First-principles data

According to DFT-r2SCAN, Zr2CBi [P63/mmc, No. 194] has an electron-phonon resistivity at 300 K along the direction of highest conductivity of 16.56 μΩ cm. According to DFT-r2SCAN, La2Re2I [P63/mmc, No. 194] has an electron-phonon resistivity at 300 K along the direction of highest conductivity of 58.73 μΩ cm. At the DFT-PBEsol level, ScCoGeH [P4/nmm, No. 129] shows an electron-phonon resistivity at 300 K along the direction of highest conductivity of 25.12 μΩ cm, a maximum-to-minimum directional resistivity ratio of 1.41, a resistivity due to phonon scattering at 77 K, calculated with Ziman's formula of 3.33 μΩ cm, a temperature coefficient of resistivity (TCR) due to electron-phonon scattering at 300 K of 0.41 % per K, an electron mean free time in the Drude model at 300 K of 12.8 fs and a plasma frequency (PBEsol) of 3.71 eV. According to DFT-PBEsol, L12 NbZn3 [Pm-3m] has an electron-phonon resistivity at 300 K along the direction of highest conductivity of 10.80 μΩ cm, a maximum-to-minimum directional resistivity ratio of 1.00 and a resistivity of a square wire of width 8 nm at 300 K of 30.0 μΩ cm. At the DFT-PBEsol level, MgZrIr2 [Fm-3m, No. 225] shows an electron-phonon resistivity at 300 K along the direction of highest conductivity of 7.43 μΩ cm, a maximum-to-minimum directional resistivity ratio of 1.00, a resistivity due to phonon scattering at 77 K, calculated with Ziman's formula of 1.29 μΩ cm, a temperature coefficient of resistivity (TCR) due to electron-phonon scattering at 300 K of 0.358 % per K, an electron mean free time in the Drude model at 300 K of 121.7 fs and a plasma frequency (PBEsol) of 2.33 eV. According to DFT-PBEsol, CaY2BiPo2 [P-3m1] has an electron-phonon resistivity at 300 K along the direction of highest conductivity of 24.35 μΩ cm, a maximum-to-minimum directional resistivity ratio of 2.72, a resistivity due to phonon scattering at 77 K, calculated with Ziman's formula of 6.02 μΩ cm, a temperature coefficient of resistivity (TCR) due to electron-phonon scattering at 300 K of 0.35 % per K, an electron mean free time in the Drude model at 300 K of 16.9 fs and a plasma frequency (PBEsol) of 3.06 eV. At the DFT-PBEsol level, CaLu2PbPo2 [P-3m1, No. 164] shows an electron-phonon resistivity at 300 K along the direction of highest conductivity of 45.82 μΩ cm, a maximum-to-minimum directional resistivity ratio of 1.55, a resistivity due to phonon scattering at 77 K, calculated with Ziman's formula of 10.48 μΩ cm, a temperature coefficient of resistivity (TCR) due to electron-phonon scattering at 300 K of 0.35 % per K, an electron mean free time in the Drude model at 300 K of 32.2 fs and a plasma frequency (PBEsol) of 1.71 eV. According to DFT-PBEsol, BaSr3Pt2 [R3m] has an electron-phonon resistivity at 300 K along the direction of highest conductivity of 29.74 μΩ cm, a maximum-to-minimum directional resistivity ratio of 1.01, a resistivity due to phonon scattering at 77 K, calculated with Ziman's formula of 6.91 μΩ cm, a temperature coefficient of resistivity (TCR) due to electron-phonon scattering at 300 K of 0.34 % per K, an electron mean free time in the Drude model at 300 K of 30.2 fs and a plasma frequency (PBEsol) of 2.33 eV. At the DFT-PBEsol level, Li2MgSn [Fm-3m, No. 225] shows an electron-phonon resistivity at 300 K along the direction of highest conductivity of 17.64 μΩ cm, a maximum-to-minimum directional resistivity ratio of 1.00, a resistivity due to phonon scattering at 77 K, calculated with Ziman's formula of 3.23 μΩ cm, a temperature coefficient of resistivity (TCR) due to electron-phonon scattering at 300 K of 0.36 % per K, an electron mean free time in the Drude model at 300 K of 12.4 fs and a plasma frequency (PBEsol) of 4.73 eV. At the DFT-r2SCAN level, Ba3Al2Si2 [Immm] shows an electron-phonon resistivity at 300 K along the direction of highest conductivity of 42.66 μΩ cm, a maximum-to-minimum directional resistivity ratio of 22.59, a phonon-limited resistivity at 77 K from the Ziman formula (r2SCAN) of 14.65 μΩ cm, a r2SCAN relative temperature coefficient of the electron-phonon resistivity, d(ln ρ)/dT, at 300 K of 0.36 % per K, a τ_Drude (300 K, r2SCAN) of 12.3 fs and a r2SCAN plasma frequency of 2.13 eV. According to DFT-r2SCAN, LaZn2Al2 [I4/mmm, No. 139] has an electron-phonon resistivity at 300 K along the direction of highest conductivity of 11.56 μΩ cm, a maximum-to-minimum directional resistivity ratio of 1.99, a phonon-limited resistivity at 77 K from the Ziman formula (r2SCAN) of 2.15 μΩ cm, a r2SCAN relative temperature coefficient of the electron-phonon resistivity, d(ln ρ)/dT, at 300 K of 0.37 % per K, a τ_Drude (300 K, r2SCAN) of 15.3 fs and a r2SCAN plasma frequency of 4.81 eV. According to DFT-r2SCAN, Pt2InSb [P-6m2] has an electron-phonon resistivity at 300 K along the direction of highest conductivity of 7.67 μΩ cm, a maximum-to-minimum directional resistivity ratio of 3.09, a phonon-limited resistivity at 77 K from the Ziman formula (r2SCAN) of 2.04 μΩ cm, a r2SCAN relative temperature coefficient of the electron-phonon resistivity, d(ln ρ)/dT, at 300 K of 0.345 % per K, a τ_Drude (300 K, r2SCAN) of 11.3 fs and a r2SCAN plasma frequency of 6.61 eV. At the DFT-PBEsol level, ScAl2Si2 [P-3m1, No. 164] shows an electron-phonon resistivity at 300 K along the direction of highest conductivity of 10.71 μΩ cm, a maximum-to-minimum directional resistivity ratio of 11.98, a resistivity due to phonon scattering at 77 K, calculated with Ziman's formula of 1.83 μΩ cm, a temperature coefficient of resistivity (TCR) due to electron-phonon scattering at 300 K of 0.39 % per K, an electron mean free time in the Drude model at 300 K of 15.8 fs and a plasma frequency (PBEsol) of 4.49 eV. According to DFT-PBEsol, shandite-type Ni3Sn2S2 has an electron-phonon resistivity at 300 K along the direction of highest conductivity of 33.94 μΩ cm, a maximum-to-minimum directional resistivity ratio of 2.29, a resistivity due to phonon scattering at 77 K, calculated with Ziman's formula of 7.07 μΩ cm, a temperature coefficient of resistivity (TCR) due to electron-phonon scattering at 300 K of 0.36 % per K, an electron mean free time in the Drude model at 300 K of 11.8 fs and a plasma frequency (PBEsol) of 3.16 eV. According to DFT-PBEsol, Co3Cu2Be2Al2 [I4/mmm, No. 139] has an electron-phonon resistivity at 300 K along the direction of highest conductivity of 4.60 μΩ cm, a maximum-to-minimum directional resistivity ratio of 1.23, a resistivity due to phonon scattering at 77 K, calculated with Ziman's formula of 0.48 μΩ cm, a temperature coefficient of resistivity (TCR) due to electron-phonon scattering at 300 K of 0.42 % per K, an electron mean free time in the Drude model at 300 K of 43.1 fs and a plasma frequency (PBEsol) of 4.81 eV. At the DFT-r2SCAN level, ZrGeSb [P4/nmm, No. 129] shows an electron-phonon resistivity at 300 K along the direction of highest conductivity of 16.93 μΩ cm, a maximum-to-minimum directional resistivity ratio of 4.43, a phonon-limited resistivity at 77 K from the Ziman formula (r2SCAN) of 3.39 μΩ cm, a r2SCAN relative temperature coefficient of the electron-phonon resistivity, d(ln ρ)/dT, at 300 K of 0.36 % per K, a τ_Drude (300 K, r2SCAN) of 10.8 fs and a r2SCAN plasma frequency of 4.45 eV. At the DFT-PBEsol level, Pd4Cu3In [Im-3m] shows an electron-phonon resistivity at 300 K along the direction of highest conductivity of 4.40 μΩ cm, a maximum-to-minimum directional resistivity ratio of 1.00, a resistivity due to phonon scattering at 77 K, calculated with Ziman's formula of 0.84 μΩ cm, a temperature coefficient of resistivity (TCR) due to electron-phonon scattering at 300 K of 0.35 % per K, an electron mean free time in the Drude model at 300 K of 54.2 fs and a plasma frequency (PBEsol) of 4.53 eV. In the lab, YH2 (Fm-3m) shows a plasma energy of 4.45 eV (film, ellipsometry). According to DFT-PBEsol, delta-YH2 has an electron-phonon resistivity at 300 K along the direction of highest conductivity of 12.83 μΩ cm, a maximum-to-minimum directional resistivity ratio of 1.00, a resistivity due to phonon scattering at 77 K, calculated with Ziman's formula of 1.65 μΩ cm, a temperature coefficient of resistivity (TCR) due to electron-phonon scattering at 300 K of 0.42 % per K, an electron mean free time in the Drude model at 300 K of 17.7 fs and a plasma frequency (PBEsol) of 4.64 eV. At the DFT-PBEsol level, ScCo2B2 [I4/mmm, No. 139] shows an electron-phonon resistivity at 300 K along the direction of highest conductivity of 6.54 μΩ cm, a maximum-to-minimum directional resistivity ratio of 1.87 and a resistivity of a square wire of width 8 nm at 300 K of 14.2 μΩ cm. According to DFT-PBEsol, LaRhIn5 [P4/mmm, No. 123] has an electron-phonon resistivity at 300 K along the direction of highest conductivity of 11.39 μΩ cm, a maximum-to-minimum directional resistivity ratio of 1.45 and a resistivity of a square wire of width 8 nm at 300 K of 26.9 μΩ cm. According to DFT-PBEsol, La2AlSiH3 [Pm] has an electron-phonon resistivity at 300 K along the direction of highest conductivity of 21.49 μΩ cm, a maximum-to-minimum directional resistivity ratio of 1.74, a resistivity due to phonon scattering at 77 K, calculated with Ziman's formula of 2.40 μΩ cm, a temperature coefficient of resistivity (TCR) due to electron-phonon scattering at 300 K of 0.448 % per K, an electron mean free time in the Drude model at 300 K of 20.4 fs and a plasma frequency (PBEsol) of 2.93 eV. At the DFT-PBEsol level, NiAl2 [Fm-3m, No. 225] shows an electron-phonon resistivity at 300 K along the direction of highest conductivity of 5.16 μΩ cm, a maximum-to-minimum directional resistivity ratio of 1.00, a resistivity due to phonon scattering at 77 K, calculated with Ziman's formula of 0.54 μΩ cm, a temperature coefficient of resistivity (TCR) due to electron-phonon scattering at 300 K of 0.39 % per K, an electron mean free time in the Drude model at 300 K of 14.9 fs and a plasma frequency (PBEsol) of 7.98 eV. At the DFT-PBEsol level, Li2AuAl [F-43m, No. 216] shows an electron-phonon resistivity at 300 K along the direction of highest conductivity of 6.61 μΩ cm, a maximum-to-minimum directional resistivity ratio of 1.00, a resistivity due to phonon scattering at 77 K, calculated with Ziman's formula of 0.92 μΩ cm, a temperature coefficient of resistivity (TCR) due to electron-phonon scattering at 300 K of 0.39 % per K, an electron mean free time in the Drude model at 300 K of 12.4 fs and a plasma frequency (PBEsol) of 7.74 eV. At the DFT-PBEsol level, fluorite-type PtSn2 [Fm-3m] shows an electron-phonon resistivity at 300 K along the direction of highest conductivity of 11.81 μΩ cm, a maximum-to-minimum directional resistivity ratio of 1.00, a resistivity due to phonon scattering at 77 K, calculated with Ziman's formula of 2.46 μΩ cm, a temperature coefficient of resistivity (TCR) due to electron-phonon scattering at 300 K of 0.34 % per K, an electron mean free time in the Drude model at 300 K of 12.0 fs and a plasma frequency (PBEsol) of 5.87 eV.